{"formula": "PtIr2", "sg": "P-3m1", "case": "(0001) slab, 6.7-Å-thick slab", "xc": "HSE06", "vacuum work function [eV]": 5.52}
{"formula": "Pb2RuScO6", "sg": "P2_1/c", "case": "neutral missing Sc atom, supercell of 40 atoms", "xc": "r²SCAN", "remark": "not the ground state", "electronic DOS in a window of about ±0.4 eV centered on the Fermi energy [states/eV per atom]": 0.222, "spin polarisation of the electronic states near the Fermi level [%]": 69.30, "total magnetic moment per cell [Bohr magnetons]": 8.991, "maximum local spin moment [Bohr magnetons]": 1.645}
{"formula": "TlSrO2Br", "sg": "P2_1/m", "case": "(010) slab, 8.7-Å-thick slab", "xc": "LAK", "remark": "doubtful: it includes the strain energy of another functional's geometry", "specific surface energy [J m⁻²]": 0.44}
{"formula": "Ru2Ge3", "sg": "P-4c2", "xc": "PET-MAD-S 1.6 (machine-learned potential)", "volume [A^3/atom]": 15.3, "measured": "volume 14.76 Å³/atom (diffraction)"}
{"formula": "Mn5Al8", "sg": "R3m", "case": "Si substituting for Al (next to 8 Al and 3 Mn), 1 in 16", "xc": "GGA-PBEsol", "cell length a [Å]": 12.48, "unit cell dimension c [Å]": 7.539, "average nearest-neighbor distance at the 11-coordinate dopant site [Å]": 2.673, "atomic volume change ΔΩ/Ω_0 [%]": -1.038}
{"formula": "V5S8 (pentavanadium octasulfide)", "sg": "C2/m", "case": "Ta on the vanadium site (site 2 of 3), 1 out of 10", "xc": "HSE06", "electronic DOS in a window of about ±0.4 eV centered on the Fermi energy [states/eV per atom]": 0.032, "spin polarisation of the electronic states near the Fermi level [%]": 93.54, "maximum local spin moment [Bohr magnetons]": 2.091}
{"formula": "Al8Ru", "sg": "I4/mmm", "case": "(110) slab, 11.9-Å-thick slab", "xc": "HSE06", "calculated bandgap [eV]": 0.00}
{"formula": "KAuSe2", "sg": "P4/mbm", "case": "Mg substituting for Au, 12.5% Mg", "xc": "optB88-vdW", "calculated max. energy gap near E_F [eV]": 0.827, "calculated highest occupied to lowest unoccupied eigenvalue gap [eV]": 0.000}
{"formula": "Au4Pt5", "sg": "I4/mmm", "case": "(110) slab, 12.0-Å-thick slab", "xc": "r²SCAN+SOC", "vacuum work function [eV]": 5.46}
{"formula": "AlIn2As2Sb", "sg": "Cm", "case": "(010) slab, 10.8-Å-thick slab", "xc": "HSE06", "mean NN distance [Å]": 2.551, "distance between the top and bottom atomic planes of the slab [Å]": 9.489, "minimum nearest-neighbour distance [Å]": 2.418}
{"formula": "GdFeC2", "sg": "Amm2", "xc": "HSE06", "calculated bandgap [eV]": 0.00}
{"formula": "Sc4TlIn3Se8", "sg": "R-3m", "xc": "LDA", "calculated bandgap [eV]": 0.24}
{"formula": "In5RbS8", "sg": "C2/m", "case": "As on the S site (site 4 of 4), 1 out of 16", "xc": "r²SCAN+rVV10", "remark": "doubtful", "calculated max. energy gap near E_F [eV]": 0.603}
{"formula": "TaLaBa2O6", "sg": "R-3", "case": "Ir on the Ta site, 1 out of 4", "xc": "r²SCAN", "substitution energy [eV]": 8.51}
{"formula": "Ni3Y2B6", "sg": "Cmmm", "case": "(010) slab, 4.3-Å-thick slab", "xc": "MS-PBEl", "remark": "doubtful: it includes the strain energy of another functional's geometry", "specific surface energy [J m⁻²]": 2.89}
{"formula": "CrMo2TiC4", "sg": "Pmm2", "xc": "r²SCAN", "net magnetization [μ_B/atom]": 0.13}